SiB2O5 (P3_121) was studied in r2SCAN, where its G-modulus equals 36 GPa and its Young's modulus equals 80 GPa.

Sn2CuIrRhZr2Li (R3m) was studied in r²SCAN+rVV10, where its density equals 9.79 g/cm³, its E_compound − E_competing phases equals 47 meV per atom and its cohesive energy equals 5.46 eV per atom.

Within r2SCAN, TaKTe3 (Pnma) is found to have a transport spin polarization (negative if minority spins dominate) of 0.00 %, a min. plasma freq. over all directions of 0.13 eV, an intraband plasma frequency maximised over crystal directions of 0.48 eV, a ρ_0λ along the optimal transport axis of 565.8 10⁻¹⁶ Ω m², a root mean square Fermi velocity of 2.11 10⁵ m/s and a plasma frequency ω_p along a of 0.13 eV.

Within r²SCAN+U, Fe2SrO4 (P2_1) is found to have a density of 4.20 g/cm³ and an E_compound − E_competing phases of 8 meV per atom.

Within r²SCAN+U, MnNi3Mg3O8 (R-3m) (remark: without scattering by spins) is found to have an a-axis lattice thermal conductivity κ_lat at 300 K (r2SCAN+U, phonon BTE) of 12.03 W/mK, a b-axis lattice thermal conductivity κ_l at T = 300 K from Boltzmann transport theory at the r²SCAN+U level of 12.03 W/mK, a phonon thermal conductivity in the c direction at 300 K from the BTE with r2SCAN+U force constants of 15.53 W/mK, a lattice thermal conductivity along the most conductive direction at 300 K (BTE, r2SCAN+U) of 15.53 W/mK and a r2SCAN+U BTE mean phonon thermal conductivity at 300 K neglecting phonon-isotope scattering of 13.50 W/mK.

a Mn3LuB2(30-31) slab (P6/mmm) was studied in r2SCAN, where its surface formation energy equals 2.3 J m⁻².

Be2SiO4 (I-42d) was studied in HSE06, where its computed band gap equals 8.0 eV. In the lab, Be2SiO4 (R-3) shows a band gap of 8.5 eV (single crystal, 300 K, estimate from VUV reflection and luminescence excitation spectra).

Within AMSET without the carriers' screening of phonons (r²SCAN's bands fitted to HSE06's, with spin-orbit coupling), SnPbSe2 (P2_1/c) (temperature: 600, bands: hse06, carriers: electrons, doping: 19) is found to have a S (AMSET, n_e = 10¹⁹ cm⁻³, T = 600 K) of -336 μV/K, an AMSET-calculated power factor (PF) at 600 K, maximised over electron concentration of 14.4 μW/(cm K²), a (S²σ)_max along the best-performing axis (n-type, T = 600 K, AMSET) of 38.1 μW/(cm K²), a thermoelectric power factor (PF) anisotropy ratio, best/worst axis, with electron doping optimised for the best axis (AMSET, T = 600 K) of 14.0 and a maximum n-type thermoelectric figure of merit at 600 K for an assumed κ_L of 0.59.

CuSi2P3 (P31) (carriers: electrons) was studied in HSE06, where its minimum vertical separation between the two lowest conduction bands near the CBM (HSE06, up to 5 eV) equals 0.01 eV and its limited electron density-of-states effective mass (HSE06) equals 1.56 m0.

Re8CuSi5 (P4/mmm) was studied in r2SCAN, where its volume equals 13 A^3/atom.

Within r2SCAN, Al4Cu (Cmmm) is found to have a transport spin polarization (negative if minority spins dominate) of 0.00 %, a min. plasma freq. over all directions of 7.59 eV, an intraband plasma frequency maximised over crystal directions of 8.79 eV, a resistivity × mean free path (ρλ) of 8.1 10⁻¹⁶ Ω m², a ρ_0λ along the optimal transport axis of 7.4 10⁻¹⁶ Ω m² and a (ρλ)_max (worst axis) of 9.6 10⁻¹⁶ Ω m².

Within r2SCAN, Ag3Zn5Al3 (P3m1) is found to have a density of 7.12 g/cm³, an E_compound − E_competing phases of 20 meV per atom, a cohesive energy of 2.45 eV per atom and an electronic DOS g(E_F) of 0.24 per eV per atom.

an ordered Sn0.5Ge0.5S(100) slab (P2_1/m) was studied in r²SCAN+rVV10, where its ionisation energy equals 4.8 eV.

ordered W0.5Mo0.5GeAs (Cm) (temperature: 300) was studied in HSE06, where its HSE06 lattice thermal conductivity κ_lat in the c direction at 300 K from the phonon Boltzmann equation equals 18.89 W/mK and its Δκ_L/κ_L from natural to isotopically pure composition (HSE06, 300 K) equals 8.3 %.

Within r2SCAN, GaZn2BiAg2Te2O12 (I4_1/acd) is found to have a volume of 13 A^3/atom.

a ZnTlCsSiTe4(10-2) slab (C2/c) was studied in r2SCAN, where its surface formation energy equals 0.1 J m⁻².

NiYSb (P6_3mc) was studied in r2SCAN, where its magnetization M equals 0.0 μB/atom.

Al4Mg3C4S (P6_3/mmc) was studied in HSE06, where its computed band gap equals 2.5 eV.

a Th2CBr2(0001) slab (R-3m) was studied in r²SCAN+rVV10, where its surface formation energy equals 0.1 J m⁻².

Within r²SCAN+rVV10, Ta2As (Pnnm) is found to have a G-modulus of 103 GPa and a Young's modulus of 266 GPa.

Within Boltzmann equation in the hybrid HSE06+D3, 3R-WS2 (temperature: 300) (remark: relaxed again to a volume 8% smaller than its try's) is found to have a direction-averaged lattice thermal conductivity κ_lat at 300 K from the HSE06 phonon BTE of 146.47 W/mK, a phonon thermal conductivity κ_ph in the direction where it is lowest, from the Boltzmann equation with HSE06 at 300 K of 7.31 W/mK, a lattice thermal conductivity anisotropy ratio κ_max/κ_min at 300 K (BTE, HSE06) of 29.56, a HSE06-BTE average phonon linewidth normalized by frequency at 300 K of 0.12 % and a κ_C/(κ_P + κ_C) at 300 K (phonon BTE, HSE06) of 0.02 %. In the lab, WS2 (P63/mmc) shows a thermal conductivity of 53 W/(m K) (bilayer).

Within r²SCAN with the gap of HSE06, with independent particles, Sn3CrZn8O2N10 (Pc) is found to have an extinction coefficient k of the film at 193 nm of 1.11 and a 193 nm refractive index (RI) of the film of 2.16.

Within r2SCAN, Sn3Cd3Cu2Rb10Sb2 (Cmcm) is found to have a bulk modulus of 15 GPa.

MoO3 (P31m) was studied in r²SCAN+rVV10, where its bulk modulus equals 100 GPa.